{"compound": "Pb₅Zr₃Ti₂O₁₅ (PZT 60/40)", "space_group": "Cm, no. 8", "system": "Al at the Pb position (site 3 of 5), substitution level 1/5", "method": "r2SCAN", "calculated widest band gap in the vicinity of the Fermi level [eV]": 1.539, "calculated E_LUMO − E_HOMO [eV]": 0.889}
{"compound": "SnTiS4", "space_group": "P-3m1", "method": "MS2", "calculated widest band gap in the vicinity of the Fermi level [eV]": 0.725, "calculated E_LUMO − E_HOMO [eV]": 0.725}
{"compound": "ordered Sn₁.₅Ge₁.₅N₄", "space_group": "Pm, no. 6", "method": "HSE06@PBE", "calculated widest band gap in the vicinity of the Fermi level [eV]": 2.059, "calculated E_LUMO − E_HOMO [eV]": 2.059}
{"compound": "Mg₆S₅Se", "space_group": "P3m1, no. 156", "system": "neutral vacant S site (site 2 of 5), 36-atom supercell", "method": "HSE06@PBE", "calculated widest band gap in the vicinity of the Fermi level [eV]": 2.617, "calculated E_LUMO − E_HOMO [eV]": 2.617}
{"compound": "ZnSnO3", "space_group": "R32", "system": "neutral Sn vacancy, 40-atom cell", "observed": "ZnSnO3 (phase not stated): band gap = 3.5 eV (1e+20 carriers per cm³)", "method": "HSE06", "calculated widest band gap in the vicinity of the Fermi level [eV]": 1.670, "calculated E_LUMO − E_HOMO [eV]": 0.000, "cell spin magnetic moment [μ_B]": 4, "largest local spin magnetic moment μ_spin [μ_B]": 0.533}
{"compound": "alpha-lithium hexahydroaluminate", "system": "Hg at the Al position (site 2 of 2), substitution level 1/4", "method": "HSEsol", "calculated widest band gap in the vicinity of the Fermi level [eV]": 2.595, "calculated E_LUMO − E_HOMO [eV]": 0.000, "cell spin magnetic moment [μ_B]": 0.995, "largest local spin magnetic moment μ_spin [μ_B]": 0.103}
{"compound": "Sc₂GaAlO₆", "space_group": "Cm, no. 8", "system": "neutral H interstitial, 30-atom supercell", "method": "LDA", "calculated widest band gap in the vicinity of the Fermi level [eV]": 2.938, "calculated E_LUMO − E_HOMO [eV]": 0.000}
{"compound": "ordered Cd₀.₅Zn₀.₅Te", "space_group": "P3m1, no. 156", "system": "neutral O interstitial, 36-atom supercell", "method": "HSE06", "calculated widest band gap in the vicinity of the Fermi level [eV]": 1.576, "calculated E_LUMO − E_HOMO [eV]": 1.576}
{"compound": "Ga₂AlAs₃", "space_group": "P3m1, no. 156", "method": "PBE", "calculated widest band gap in the vicinity of the Fermi level [eV]": 0.524, "calculated E_LUMO − E_HOMO [eV]": 0.524}
{"compound": "TiO₂ (titania)", "space_group": "Imma, no. 74", "system": "neutral vacant Ti site, (100)-oriented, in-plane biaxial strain of +3%, supercell size 30 atoms", "observed": "undoped TiO2 (phase not stated): band gap = 3.0 eV (298 K)", "method": "LDA", "calculated widest band gap in the vicinity of the Fermi level [eV]": 2.618, "calculated E_LUMO − E_HOMO [eV]": 0.000}
{"compound": "Mg2H2O3", "space_group": "P-3m1", "system": "neutral H vacancy, 28-atom cell", "method": "HSE06+D3(BJ)", "calculated widest band gap in the vicinity of the Fermi level [eV]": 3.969, "calculated E_LUMO − E_HOMO [eV]": 1.934, "cell spin magnetic moment [μ_B]": 1, "largest local spin magnetic moment μ_spin [μ_B]": 0.676}
{"compound": "Hf3ZrS6Se2", "space_group": "Cm", "system": "Br substituting for S (site 5 of 6), 1 in 12", "method": "PBE+D3(BJ)", "calculated widest band gap in the vicinity of the Fermi level [eV]": 0.471, "calculated E_LUMO − E_HOMO [eV]": 0.000}
{"compound": "ScZnAlO₄", "space_group": "R3m, no. 160", "system": "Cu at the Zn position, ε_biaxial = -3%, strain plane (0001) in the ordered-cell basis, doping level 1/4", "method": "r2SCAN", "calculated widest band gap in the vicinity of the Fermi level [eV]": 2.596, "calculated E_LUMO − E_HOMO [eV]": 0.000}
{"compound": "Mg2ZnO3", "space_group": "P-3m1", "method": "PW91", "calculated widest band gap in the vicinity of the Fermi level [eV]": 3.183, "calculated E_LUMO − E_HOMO [eV]": 3.183}
{"compound": "ZnSiO₃ (zinc metasilicate)", "space_group": "C2/m, no. 12", "method": "r²SCAN+rVV10", "calculated widest band gap in the vicinity of the Fermi level [eV]": 3.599, "calculated E_LUMO − E_HOMO [eV]": 3.599}
{"compound": "ordered Zr₀.₅Ti₀.₅O₂", "space_group": "Cm, no. 8", "system": "vanadium at the Ti position (4-fold site), 25% V-doped", "observed": "undoped Zr0.5Ti0.5O2 (alloy, Pbcn): band gap = 3.65 eV (diffuse reflectance at room temperature)", "method": "LDA", "calculated widest band gap in the vicinity of the Fermi level [eV]": 1.920, "calculated E_LUMO − E_HOMO [eV]": 0.463}